compound, symmetry, case, functional, remark, result, experiment
wurtzite-derived zinc antimony nitride, "Cmc2_1, #36", (100) surface plane, DFT-r2SCAN, -, ionization potential (IP) 5.79 eV, -
HgF2, Fm-3m, -, DFT-r2SCAN, -, bulk elastic modulus 105 GPa, "bulk modulus 94.4 GPa (powder, high-pressure X-ray diffraction)"
Mn6BaO12, "C2/m, #12", -, r2SCAN+U, -, V/N 11.1 A^3/atom, -
Pt3Th3Sb4, "I-43d, #220", "(110) surface plane, different surface termination", DFT-r2SCAN, may be polar, surface energy 1.33 J m⁻², -
Cu7V6Mg, "C2/m, #12", -, DFT-r2SCAN, -, magnetic moment per atom 0.00 μB per atom, -
SmLaCs2S4, "Pmma, #51", -, DFT-HSE06, 4f levels left out, calculated energy band gap 3.23 eV, -
Lu2GeO5, "C2/c, #15", (10-1) surface plane, DFT-r2SCAN, -, ionization potential (IP) 7.28 eV, -
type-I clathrate germanium, "Pm-3n, #223", (111) surface plane, DFT-r2SCAN, -, ionization potential (IP) 5.06 eV, "Ge (Fd-3m): ionisation energy 4.8 eV (single crystal, (111) face, photoelectric threshold)"
Ta3In2S6, "R32, #155", -, r2SCAN+rVV10, -, V/N 21.4 A^3/atom, -
GaZn3Mg8Se12, "Cm, #8", -, HSEsol, -, bandgap calculated with spin–orbit coupling (SOC) 1.04 eV; energy relative to competing phases 72 meV atom⁻¹, -
Ni3Sc3Pr4, "P6_3mc, #186", -, DFT-r2SCAN, -, V/N 23.9 A^3/atom, -
Sc4AsS3, "I4/mmm, #139", -, r2SCAN+rVV10, -, E_f -2.03 eV atom⁻¹, -